Simulation summary

Cu2SiTe3 [Cc, #9] by r2SCANh -> energy of formation -0.16 eV per atom
ErZn2 [Imma, #74] by DFT (PBEsol) -> energy of formation -0.40 eV per atom
ScZr2N3 [I4/mmm, #139] by r2SCAN meta-GGA -> energy of formation -2.04 eV per atom
YAlSe3 [Cmcm, #63] by r2SCAN+rVV10 -> energy of formation -1.54 eV per atom
Gd2Ti2O5Te2 [I4/mmm, #139] by HSE06 hybrid DFT -> energy of formation -2.79 eV per atom
Mg2ZrSn [P4/mmm, #123] by r2SCAN meta-GGA -> energy of formation -0.31 eV per atom
Fe10Al6B [P-31m, #162] by r2SCAN meta-GGA -> energy of formation -0.12 eV per atom
Co2Ir [Cm] by r2SCAN meta-GGA -> energy of formation 0.02 eV per atom
RbUO3 [Pm-3m] by r2SCAN+U -> energy of formation -3.16 eV per atom [expt.: formation enthalpy -1521 kJ/mol (298.15 K, solution calorimetry)]
Zr3Tc2Zn [P4/mmm, #123] by r2SCAN meta-GGA -> energy of formation -0.42 eV per atom
ScAl3C3 [P63/mmc] by HSE06 hybrid DFT -> energy of formation -0.45 eV per atom
Ag2GeSe2S [Cmc21] by HSE06+D3 -> energy of formation -0.23 eV per atom